First-principles data

At the PET-OMAD-S (machine-learned potential) level, InGa4P4Sb (Cm) shows a G_VRH of 36.44 GPa, a VRH Young's modulus of 92.84 GPa, a maximum zone-centre vibrational frequency of the computational cell of 360.3 1/cm, a ΔH_mix relative to In5P4Sb (Cm) and Ga5P4Sb (Cm) of 6.854 meV per atom, a νH of 0.274 and an estimated Vickers hardness (empirical correlation) of 5.502 GPa. At the rSCAN level, CsIrS2 (P63/mmc) shows a mean atomic volume of 22.3 Å³ per atom. At the DFT (r2SCAN) level, Rb4Au4Se2TeS (Imm2) (at 4 GPa) shows a mean electronic dielectric constant ε∞ of 5.245 and a long-wavelength index of refraction (isotropic average) of 2.290. At the DFT (PBEsol) level, Zn2GeSiN4 (I-42m) (-1% uniaxial strain along [001]) shows a mean atomic volume of 10.7 Å³ per atom. At the PBEsol+DMFT level, Ti3MoSi2 (Fmm2) shows a largest paramagnetic-state d-shell local moment at long times of 0.132 μ_B, a largest instantaneous d-electron local moment of 1.766 μ_B and a m*/m_band of 1.160. At the DFT (r2SCAN) level, alpha-magnesium sesquicarbide (+2.25% shear strain between [001] and [010]) shows an energy difference ΔE with respect to the unstrained lattice of 0.541 meV per atom and a shearing stress of 0.616 GPa. At the rev-vdW-DF2 level, Al2NP (Pmn21) shows a calculated VBM–CBM gap of 0.28 eV. At the PET-MAD-S 1.6 (machine-learned potential) level, monoclinic dicopper tin trisulfide (at 9 GPa) shows a lowest zone-center optical phonon frequency (negative if imaginary) of 35.18 1/cm. According to DFT (PBEsol), In5GaAs3PSb2 (P1) (+1.2% biaxial strain in the (010) plane) has an energy difference ΔE with respect to the unstrained lattice of 1.723 meV per atom and a mean biaxial stress (tension positive) of 0.815 GPa. According to SevenNet-l3i5 (machine-learned potential), LaPdAg2 (R3m) (remark: without LO-TO splitting) has a highest phonon wavenumber at q = 0 (without LO–TO splitting) of 146 1/cm. At the DFT (PBEsol) level, In2Al2N3As (Pm) (-3% biaxial strain in the (001) plane, other dimensions held) (remark: without LO-TO splitting) shows a highest phonon wavenumber at q = 0 (without LO–TO splitting) of 691 1/cm. According to DFT (PBEsol), HfZr2Ag (P4/mmm) has a mean atomic volume of 20.6 Å³ per atom. According to DFT (r2SCAN), Ga2At3 (I41/amd) (-1.5% biaxial strain in the (110) plane) has an εzz (z normal to the (110) plane) of 1.454 %. According to PBEsol+U, CaY4Se7 (Cm) has a hole effective mass mh* harmonically averaged over directions of 0.517 m₀. According to DFT (PBEsol), InAl3P2Sb2 (Cm) (remark: doubtful) has a mean electronic dielectric constant ε∞ of 11.37 and a long-wavelength index of refraction (isotropic average) of 3.372. At the DFT (PBEsol) level, Rb2BaCd2O4 (C2/m) (on the lattice of Cs2BaCd2O4) shows a lowest zone-center optical phonon frequency (negative if imaginary) of 48.69 1/cm. According to r2SCAN+SOC, InGa5As5Sb (P3m1) has a mean atomic volume of 24.7 Å³ per atom. According to PET-MAD-S 1.6 (machine-learned potential), Fr2LuAgBr6 (Fm-3m) has a bulk modulus of 24 GPa. At the PET-OMAD-S (machine-learned potential) level, TiOsIrAl (F-43m) shows an aggregate compressional wave velocity VP of 5.428 km s⁻¹, an aggregate shear-wave velocity VS of 3.054 km s⁻¹ and an elastic-constant Debye temperature TD of 420.8 K. According to EV93, scandium(III) sulfide (R-3c) (+1.6% biaxial strain in the (11-20) plane) has a calculated minimum direct band gap of 1.945 eV. Experiment gives unstrained Sc2S3 (Fddd) a band gap of 2.53 eV (powder, diffuse reflection spectroscopy). At the DFT (PBEsol) level, TlInCl3 (R3) (+1.5% biaxial strain in the (0001) plane, other dimensions held) (remark: without LO-TO splitting) shows a highest phonon wavenumber at q = 0 (without LO–TO splitting) of 244 1/cm. According to DFT (r2SCAN), Ti4WCo3 (P4/mmm) has a lowest zone-center optical phonon frequency (negative if imaginary) of 70.83 1/cm. At the DFT (PBEsol) level, Sc2Co3Ir3B4 (Cmmm) shows an aggregate shear-wave velocity VS of 3.451 km s⁻¹ and an elastic-constant Debye temperature TD of 508.2 K. At the PET-MAD-S 1.6 (machine-learned potential) level, Li2CdSiS3Te (Cm) shows a bulk modulus of 40 GPa. At the r2SCAN+SOC level, inverse Heusler Fe2CoSi (F-43m) shows a net spin moment of 1.31 Bohr magnetons per atom. In experiments on it, the saturation moment per atom is 1.248 μB (inverse Heusler Xa (Hg2CuTi type)). At the MS0 level, CaHfSb2 (R3m) (on the lattice of CaTiSb2) shows a D(E) averaged from about 0.2 eV below to about 0.2 eV above EF of 0.263 states/eV per atom and an average band velocity magnitude at EF of 6.443 10⁵ m/s. At the vdW-DF3-opt2 level, MgHgI2 (P63/mmc) shows a mean atomic volume of 40.8 Å³ per atom. At the MS1 level, NbSiBi (P4/nmm) shows a mean atomic volume of 19.3 Å³ per atom. According to PET-OMat-S (machine-learned potential), Mg3Zn2O5 (R-3m) has a bulk modulus of 152 GPa. At the DFT (PBEsol) level, Cd2Be3STe4 (R3m) shows a ΔEf of -0.36 eV per atom. According to DFT (PBEsol), Cu5Ge (R32) has a mean atomic volume of 11.9 Å³ per atom. At the PET-OMat-S+D3(BJ) (machine-learned potential) level, Te2AsPI2 (Pm) shows a maximum zone-centre vibrational frequency of the computational cell of 285.9 1/cm and a ΔH_mix relative to TeAsI (P3m1) and TePI (P3m1) of -0.177 meV per atom.